At the MS-B86bl level, the (110) surface of In2Ti2O7 (C2/m) (15.6 Å film) shows a calculated smallest direct gap of 3.324 eV. According to r2SCAN, the (001) surface plane of lapieite (CuNiS$_{3}$Sb) (12.1 Å film) has a calculated smallest direct gap of 0.666 eV. At the r2SCAN+D4 level, I$_{5}$LiNa$_{4}$(100) surface (Immm) (4.4 Å film) shows a calculated smallest direct gap of 4.253 eV. According to HISS, Ga$_{2}$Te$_{5}$ (Cmc2$_{1}$) has a calculated smallest direct gap of 1.560 eV. Experiment gives Ga2Te5 (I4/m) a smallest direct gap of 1.36 eV (film, optical absorption corrected for scattering). At the r2SCAN level, As$_{2}$Ga$_{4}$NP(100) surface (I$\bar{4}$2m) (13.3 Å film) shows a calculated smallest direct gap of 0.442 eV. According to HSE06, GePtTe (Pca2$_{1}$) has a calculated smallest direct gap of 0.824 eV. At the HSE06+D3(BJ) level, a 2D sheet of Pt$_{3}$S$_{9}$SeSn$_{2}$ (Cm) (1 layer) shows a calculated smallest direct gap of 2.078 eV. According to HSE06, Mg$_{3}$MoN$_{4}$(110) surface (C2/m) (11.2 Å film) has a calculated smallest direct gap of 2.690 eV. At the PBEsol level, Br$_{3}$K$_{2}$Tl (Immm) shows a calculated smallest direct gap of 3.512 eV. At the r2SCAN level, MoO$_{4}$Sr(100) surface (Cmcm) (7.6 Å film) shows a calculated smallest direct gap of 4.651 eV. At the vdW-DF-C09 level, N$_{3}$WY (Ama2) shows a calculated smallest direct gap of 1.659 eV. According to HSE06, HfS$_{4}$Ti (P2$_{1}$) has a calculated smallest direct gap of 1.480 eV.